Computed values

- CsCl-type TiRu: MACE-MPA-0 (machine-learned potential) volume per atom 15 Å³ per atom [experimental value: volume 14.47 Å³/atom (diffraction)]
- Nb2Te9 [C2/c]: rev-vdW-DF2 volume per atom 32 Å³ per atom
- CaFeOTe [#11]: PBEsol volume per atom 19 Å³ per atom
- C6H2F4O2 [#14], at a pressure of 3 GPa: r2SCAN+D3(BJ) volume per atom 9 Å³ per atom
- K3Ag3SbAs [#160]: r2SCAN+SOC volume per atom 29 Å³ per atom
- NiPtAgCuAl4 [Pmm2]: PBEsol volume per atom 14 Å³ per atom
- AuBiTe [#15], biaxial ε∥ = +1.6%, (001) plane: HSE06 volume per atom 30 Å³ per atom
- CoPt4 [I4/mmm]: MACE-MPA-0 (machine-learned potential) volume per atom 15 Å³ per atom
- Ta6FeAlGa [P-6]: PET-MAD-S 1.6 (machine-learned potential) volume per atom 17 Å³ per atom
- CoPdFe [#44]: PBEsol volume per atom 12 Å³ per atom
- Ta6C [P-31m]: r2SCAN volume per atom 17 Å³ per atom
- CsTaAs2O8 [#12], biaxial ε∥ = -0.5%, (010) plane: PBEsol volume per atom 18 Å³ per atom
- Al2PAs [P3m1]: r2SCAN volume per atom 22 Å³ per atom
- MnB4 [Immm], +1% biaxial strain in the (001) plane: PBEsol volume per atom 7 Å³ per atom [experimental value: unstrained MnB4 (C2/m): volume 7.33 Å³/atom (diffraction)]
- Ag3AsO4 [R3c]: r2SCAN volume per atom 15 Å³ per atom [experimental value: Ag3AsO4 (P-43n): volume 14.31 Å³/atom (diffraction)]
- CoPd3 [#166]: PET-OMat-S (machine-learned potential) volume per atom 14 Å³ per atom
- Nb2Si3C5 [#119], biaxial ε∥ = -3.6%, (001) plane: SevenNet-l3i5 (machine-learned potential) volume per atom 12 Å³ per atom
- CaAu2SiSe4 [#23]: MS0 volume per atom 28 Å³ per atom
- Hf5TaVC3 [#156]: vdW-DF2 volume per atom 17 Å³ per atom
- WPt2Se4STe [#8]: PBEsol volume per atom 21 Å³ per atom
- Sb2AsS2 [#12], biaxial ε∥ = +0.75%, (001) plane: r2SCAN+D3(BJ) volume per atom 25 Å³ per atom [experimental value: unstrained Sb2AsS2 (C2/m): volume 24.04 Å³/atom (diffraction)]
- Sn2S3 [#12]: r2SCAN volume per atom 25 Å³ per atom [experimental value: Sn2S3 (Pnma): volume 23.28 Å³/atom (diffraction)]
- Ag5Cu2Au [Amm2]: PBEsol volume per atom 16 Å³ per atom
- SnSe [#87]: PET-OMat-S (machine-learned potential) volume per atom 36 Å³ per atom [experimental value: SnSe (Fm-3m): volume 27.27 Å³/atom (diffraction)]
- CoNi4Cu3 [#10], biaxial ε∥ = +1%, (001) plane: HISS (remark: doubtful) volume per atom 12 Å³ per atom
- SrCdCr2O8 [I-4m2]: PBEsol volume per atom 14 Å³ per atom
- RaMgSbH [#156]: PET-MAD-S 1.6 (machine-learned potential) volume per atom 28 Å³ per atom
- ordered Hg0.5Cd0.5S0.75Se0.25 [#25]: HSE06 volume per atom 27 Å³ per atom
- Cd2TeCl2 [#164]: r2SCAN+rVV10 volume per atom 26 Å³ per atom
- Ti2CoAl5 [#123]: LDA (remark: doubtful) volume per atom 14 Å³ per atom
- ordered Cd0.75Mg0.25S0.5Se0.5 [#65], +0.5% [010] uniaxial strain: r2SCAN volume per atom 21 Å³ per atom
- Ba2Au2Zn [C2/m], -1.6% biaxial strain in the (001) plane: HSE03 volume per atom 31 Å³ per atom